| compound | symmetry | system | theory | remark | result | experiment |
|---|---|---|---|---|---|---|
| Ti3Ge | #63 | - | LDA | doubtful: it includes the strain energy of another functional's geometry | formation energy -0.48 eV per atom | - |
| Pd2Te3 | #167 | S(Te), 1 in 18 | r2SCAN | doubtful: it relaxed to a cell whose proportions differ from the given one's by over 8% | substitution energy 0.27 eV | - |
| NbZr2HfN4 | #160 | (11-20) face, 6.4 Å film | TM | - | work function 3.15 eV | - |
| In2SrO4 | #11 | - | HSE06 | - | volume 14.8 Å³ per atom | In2SrO4 (Pnma): volume 13.10 Å³/atom (diffraction) |
| Ga8N3P3Sb2 | #8 | Fe(Ga) (site 3 of 8), 12.5% Fe | r2SCAN | - | density of states within about 0.4 eV of the Fermi level 0.115 states/eV per atom; spin polarisation near the Fermi level -28.75 %; net spin moment of the cell 3.773 μB; largest spin moment on one atom 3.179 μB | - |
| MoO2Cl2 | - | N(O) (site 2 of 2) in a sheet, 1 in 8 | PBEsol | - | substitution energy 4.54 eV | - |
| AlInScN3 | #10 | neutral V(N) (next to 1 Al, 3 In and 2 Sc), 48-atom cell, from the pure elements | r2SCAN | - | formation energy 2.93 eV | - |
| CeSb | Fm-3m | (110) surface, 11.1 Å film | HSE06 | - | density of states within about 0.2 eV of the Fermi level 0.218 states/eV per atom; spin polarisation near the Fermi level 12.24 %; largest spin moment on one atom 1.007 μB | - |
| In2AlGa3P4As2 | C2 | - | PBEsol | - | electron effective mass 0.08 electron masses | - |
| GaY6As2 | #189 | (10-10) face, 20.3 Å film | HISS | - | density of states within about 0.2 eV of the Fermi level 0.645 states/eV per atom | - |
| Au2Ti | #139 | Si(Ti), 1 in 9 | PBEsol | - | density of states within about 0.4 eV of the Fermi level 0.663 states/eV per atom; spin polarisation near the Fermi level 15.08 %; net spin moment of the cell 2.007 μB; largest spin moment on one atom 0.245 μB | - |
| ZnCd4Se4Te | #5 | - | r2SCAN | - | hole mass (harmonic mean over directions) 0.259 m_e | - |
| BeAs2 | #14 | neutral V(As) (site 1 of 4), 48-atom cell, As-rich | r2SCAN+rVV10 | doubtful: it includes the strain energy of another functional's geometry | formation energy 3.05 eV | - |
| FePt5 | P4/mmm | - | PBEsol | - | volume 14.5 Å³ per atom | - |
| SnAu2Ag2 | #8 | - | r2SCAN | - | volume 18.6 Å³ per atom | - |
| Au16Pt3PdU4 | #215 | - | PBEsol | - | density of states within about 0.4 eV of the Fermi level 1.698 states/eV per atom; spin polarisation near the Fermi level 68.13 %; largest spin moment on one atom 2.098 μB | - |